Calculated properties

According to RPBE, beta′-AgZn has a DOS near EF (about ±0.2 eV) of 0.257 states/eV per atom, a ⟨vF⟩ of 13.90 10⁵ m/s, a Hill shear modulus of 19.89 GPa, a Young's modulus (Voigt–Reuss–Hill average) of 54.94 GPa, a C11 of 82.67 GPa and a C12 of 74.31 GPa. In the lab, it shows a C11 of 101.9 GPa (ultrasonic pulse-echo data of Matsuo 1980). According to PET-OMat-S (machine-learned potential), VTa₄C₅ (No. 166) has an E_form of -0.59 eV/atom. According to DFT (PBEsol), Co₇PtGe₇Si (No. 8) ((010)-plane biaxial strain: -2%) has a lattice parameter a of 11.82 Å, a length of lattice vector b of 6.665 Å, a length of lattice vector c of 5.230 Å, a theoretical density of 9.220 g cm⁻³, an average nearest-neighbor distance of 2.311 Å and a shortest Co nearest-neighbour distance of 2.280 Å. At the rev-vdW-DF2 level, bismuth(III) sulfide (No. 166) ((0001)-plane biaxial strain: +0.75%) shows a softest optical mode frequency at q = 0 (negative if unstable) of 41.15 cm⁻¹. At the HSE06@PBE level, Ba2YNbO6 (Fm-3m) (+5.4% shear strain between [110] and [001]) shows a calculated E_gap of 4.70 eV. In the lab, unstrained Ba2YNbO6 (Fm-3m) shows a band gap of 3.8 eV (powder, diffuse reflectance). According to DFT (PBE), strontium disilicide (No. 164) has an E_form of -0.36 eV/atom. In experiments on SrSi2 (I41/amd), the formation enthalpy is -120.9 kJ/mol (298 K, Knudsen effusion mass spectrometry and weight loss). According to DFT (PBE), Al₂GaN₂P (No. 4) (+1% [100] uniaxial strain) has a calculated Eg^dir of 2.549 eV. At the PET-MAD-S 1.6 (machine-learned potential) level, Li2MgZrO4 (I-4m2) (-0.8% uniaxial strain along [001]) (remark: without LO-TO splitting) shows a highest optical phonon frequency at Γ of 549 cm⁻¹. According to PBE+D3(BJ), Sb₂SSeTe (No. 160) ((0001)-plane biaxial strain: -0.75%) has an εzz (z normal to the (0001) plane) of 0.830 %. According to DFT (PBE), TiZrN₂ (No. 166) ((0001)-plane biaxial strain: -3.6%) has an average volume per atom of 10.4 A^3/atom. According to r2SCAN+rVV10, ReMoTe₄ (No. 187) (pressure: 4 GPa) (remark: doubtful) has a N(EF) of 0.671 states/eV per atom. According to DFT (r2SCAN), D03 triiron aluminide (remark: doubtful: the average over energy may be far from the value at the Fermi level itself, and can even change the other way) has a DOS near EF (about ±0.2 eV) of 0.955 states/eV per atom and a spin polarization near EF of -64.41 %. At the PBE+U level, Mn6SbFeO12 (Cm) shows a calculated gap between occupied and unoccupied bands at the sampled k-points (may overestimate the band gap, reported as 0 below 0.1 eV) of 0.00 eV. According to DFT (PBE), Al₃InN₄ (No. 6) has a lattice parameter a of 5.233 Å, a length of lattice vector b of 3.221 Å, a length of lattice vector c of 5.631 Å, a theoretical density of 4.405 g cm⁻³, an average nearest-neighbor distance of 1.926 Å and a conventional-cell β of 90.31 deg. At the DFT (PBEsol) level, Sn₂PbCaO₆ (No. 25) (remark: doubtful) shows a direction-averaged hole mass mh (harmonic mean) of 1.984 m0. According to DFT (PBEsol), HfZrO₄ (No. 123) has a theoretical density of 8.585 g cm⁻³, an average nearest-neighbor distance of 2.186 Å, a lattice parameter a of 3.574 Å, a length of lattice vector c of 5.054 Å and an average Hf-site bond length (8 nearest neighbors) of 2.185 Å.